| compound | space group | case | method | remark | result | measured |
|---|---|---|---|---|---|---|
| cadmium uranium oxide Cd3UO6 | P21/c | - | r2SCAN meta-GGA | - | energy of formation -2.08 eV per atom | - |
| cesium silver niobium selenide Cs2AgNbSe4 | Fddd | - | r²SCAN+rVV10 | - | shear modulus 7 GPa; Young's modulus 18 GPa | - |
| AlTi4N3 | P63/mmc | - | r²SCAN, at 300 K with vibrations | - | volume at 300 K with vibrations by r2SCAN 11.37 Å³ per atom | volume = 11.33 Å³/atom (diffraction) |
| Magnéli phase W10O29 | - | - | r²SCAN+U+rVV10 | - | energy of formation -2.17 eV per atom | formation enthalpy = -16200 kJ/mol for W20O58 (monoclinic) |
| barium tantalum oxide BaTaO3 | Pm-3m | (100) slab | r2SCAN meta-GGA | - | work function 1.91 eV | - |
| V5Ge3B | P63/mcm | - | r2SCAN meta-GGA | - | volume 12.7 Å³ per atom | - |
| hafnium indium boride Hf2InB | P63/mmc | - | r2SCAN meta-GGA | - | energy of formation -0.52 eV per atom | - |
| CdZn4Te5 | P3m1 | Ag on Zn's site | the study of a defect (r²SCAN+rVV10, against HSE06's band edges, with one trapped carrier's self-interaction removed) | - | defect's formation energy in mid-gap, under the growth that favours it -0.15 eV | - |
| Al3O3N | R-3m | - | HSE06 hybrid DFT | - | calculated least direct gap 5.89 eV | - |
| scandium germanide Sc4Ge3 | I-43d | - | r2SCAN meta-GGA | - | net moment 0.00 μB per atom | - |
| Ta-Ga-Sn compound Ta5Ga2Sn | Fmmm | (011) slab | RPBE | - | adsorption energy of CO by RPBE -2.29 eV | - |
| AgAsSe3F6 | C2/m | (010) surface | r²SCAN+rVV10 | - | surface energy 0.20 J/m² | - |
| (021) scandium digermanide surface | Cmcm | - | r²SCAN+rVV10 | - | surface energy 1.35 J/m² | - |
| trigonal caesium antimony bromide | - | - | r2SCAN meta-GGA | - | volume 38.6 Å³ per atom | volume = 37.80 Å³/atom (diffraction) |
| Eu-Cu-Al compound EuCu2Al3 | P6/mmm | - | r2SCAN meta-GGA | - | density 5.78 g/cm³; energy above competing phases -35 meV/atom; cohesive energy 3.87 eV/atom; states at Fermi level 0.46 per eV per atom | - |
| MnAs2O6 | P-31m | - | r²SCAN+rVV10 | with a gain too small to trust | twist of the spin spiral 521 ° per nm; period of the spin spiral 7 Å; angle from collinear of the spiral's nearest spins that turn 69 ° | - |
| half-Heusler MgPtSb | F-43m | - | r²SCAN+rVV10 | - | bulk modulus 109 GPa | - |
| HgHfS2 | P2/m | - | vdW-DF3-opt2 | - | volume 24.9 Å³ per atom | - |
| Mg-Pd-Al compound MgPd6Al8 | R-3 | (11-20) slab | r2SCAN meta-GGA | - | surface energy 1.45 J/m² | - |
| strontium magnesium indium oxide Sr7Mg16InO24 | Fmm2 | - | PBE0 | - | energy of formation -2.63 eV per atom | - |
| K-Ag-Sn compound KAgSn3 | I4mm | - | r²SCAN+rVV10 | - | elongation of the equilibrium shape 1.07; flatness of the equilibrium shape 1; share of the equilibrium shape on its main form of face 42 %; mean surface energy of the equilibrium shape 0.56 J/m²; formation energy of a 5 nm particle -0.052 eV per atom; sphericity of the equilibrium shape 0.96 | - |
| ZnAl2GeN4 | Pmn21 | - | an optimally tuned hybrid (PBE-based, with a spin-orbit correction) | - | calculated excess of the least direct gap over the band gap, by the optimally tuned hybrid 0.00 eV | - |
| GeTa2O6 | Pnma | - | r2SCAN meta-GGA | - | energy of formation -2.63 eV per atom | - |
| Cr-Rh compound Cr3Rh5 | Amm2 | - | r2SCAN meta-GGA | - | bulk modulus 208 GPa | - |
| Al2SiTe | C2/m | - | r2SCAN meta-GGA | - | volume 26.5 Å³ per atom | - |
| pyrite-type FeTe2 | Pa-3 | - | DFT (PBEsol) | - | energy of formation -0.21 eV per atom | FeTe2 (Pnnm): formation enthalpy = -17.2 kcal/mol (298 K) |
| mercuric tellurite | P-1 | - | r2SCAN meta-GGA | - | energy of formation -0.82 eV per atom | HgTeO3 (phase not stated): formation enthalpy = -441.62 kJ/mol |
| Ag8Se | I4/mmm | - | r2SCAN meta-GGA | - | density 9.76 g/cm³; energy above competing phases 40 meV/atom; cohesive energy 2.84 eV/atom; states at Fermi level 0.22 per eV per atom | - |
| barium nickel oxide BaNiO2 | Cmcm | - | r²SCAN+U | - | bulk modulus 85 GPa | - |
| strontium lead tantalum oxide Sr7PbTa16O48 | Cm | - | r²SCANh | - | calculated band gap with spin-orbit coupling 4.18 eV; density 7.87 g/cm³; energy above competing phases 1 meV/atom | - |
| Ca-Ni-Zn compound CaNi2Zn3 | P6/mmm | interstitial H (H(i)) | r2SCAN meta-GGA | - | binding energy of one added H atom 0.18 eV; volume that one added H atom takes up 2.5 Å³; change of the cell's net moment with one H atom added 0.00 μB | - |
| tungsten rhodium boride W15RhB16 | C2 | - | r2SCAN meta-GGA | - | volume 10.3 Å³ per atom | - |